Crystal; Space group; System; observed; Functional; Remark; ω_max(Γ) [cm^-1]
orthorhombic intermetallic NiPd5; Cmmm, No. 65; -; -; HSE06 hybrid DFT; "doubtful: the run may have ended in a false, metastable or unconverged electronic or spin state; without LO-TO splitting"; 220
tetragonal tantalum cobalt germanide (TaCoGe); P4/nmm, No. 129; -; -; HSE06 hybrid DFT; without LO-TO splitting; 335
monoclinic strontium tin lead silicide (Sr2SnPbSi); Pm, No. 6; ε_biax = +2.4% in the (010) plane; -; HSE12s; without LO-TO splitting; 275
tetragonal niobium titanium germanide (NbTiGe); I4/mmm, No. 139; -; -; SevenNet-l3i5 (machine-learned potential); without LO-TO splitting; 286
Pd3PtAg2S6; P-3m1; at 16 GPa; -; PET-OMat-S (machine-learned potential); without LO-TO splitting; 376
L12 Pt3Ga; -; -; -; BEEF-vdW; without LO-TO splitting; 178
rhombohedral Mg7S3SeTe3; R3m, No. 160; -; -; PET-OMat-S (machine-learned potential); without LO-TO splitting; 372
orthorhombic bromine monochloride; Cmcm, No. 63; ε_biax = -0.5% in the (100) plane; -; r²SCAN+D3(BJ); "doubtful: it relaxed to a cell whose proportions differ from the given one's by over 8%; without LO-TO splitting"; 279
Ga2Al2PN3; P3m1; -; -; DFT (PBEsol); without LO-TO splitting; 697
magnesium metasilicate post-perovskite; Cmcm, No. 63; [010]–[100] shear strain: +3.38%; unstrained MgSiO3 (R-3): highest zone-centre phonon 802 cm⁻¹ (powder, 293 K, Raman spectroscopy); HISS; without LO-TO splitting; 869
hexagonal hafnium zirconium titanium nitride (Hf2Zr3TiN6); P-62m, No. 189; -; -; DFT (PBEsol); without LO-TO splitting; 668
1T-niobium ditelluride; -; uniaxial [1-100] strain of -1.5%, laterally clamped; unstrained NbTe2 (monoclinic distorted 1T, C2/m): highest zone-centre phonon 254.1 cm⁻¹ (Raman spectroscopy); r²SCAN+D3(BJ); without LO-TO splitting; 268